With HSE06+BSE, we obtain for C3H12AlN [No. 160] (+3.6% biaxial strain parallel to (11-20)) a lowest direct exciton binding energy of 2.074 eV, a spectral position of the lowest-energy bright exciton of 4.645 eV and a BSE refractive index at 589 nm of 1.690.

With LAK, we obtain for Cd2Sn2Se3Te [No. 99] a near-Fermi-level density of states (DOS, window half-width ≈ 0.2 eV) of 0.092 states/eV per atom.

With DFT-LDA, we obtain for SrMgGe4 [No. 191] a ΔH_f of -0.26 eV atom⁻¹.

With PET-OMAD-S (machine-learned potential), we obtain for LaSi4C4 [No. 187] a cell volume per atom of 18.2 Å³ per atom.

With MACE-MPA-0 (machine-learned potential), we obtain for Sr3CaO4 [No. 221] a VRH shear modulus G of 60.57 GPa, a Young's modulus E in the Hill approximation of 147.8 GPa, a C11 of 174.8 GPa, a C12 of 44.79 GPa, a C44 of 57.77 GPa and a ν_H of 0.220.

Calculations on zinc-blende CdSe [No. 216] (+2.25% uniaxial deformation along [111]) with Stillinger-Weber (force field) yield a cell volume per atom of 28.0 Å³ per atom. When unstrained CdSe (P63mc) is measured, the volume is 28.05 Å³/atom (diffraction).

Calculations on Nb3VAs4Te4 [No. 5] (under 8 GPa) with DFT (PBEsol) yield a cell volume per atom of 18.7 Å³ per atom.

With DFT (r2SCAN), we obtain for Zn3Sb2 [No. 12] (+1.2% biaxial strain parallel to (010)) an a-axis lattice constant of 16.71 Å, a lattice constant b of 4.410 Å, a lattice parameter c of 7.714 Å, a crystallographic density D_x of 5.658 g/cc, a nearest-neighbor distance averaged over all atoms of 2.581 Å and a distance from antimony to the closest atom in its first coordination shell of 2.585 Å. Experiment gives unstrained Zn3Sb2 (phase not stated) a density of 6.48 g/cm³ (single crystal, specific gravity).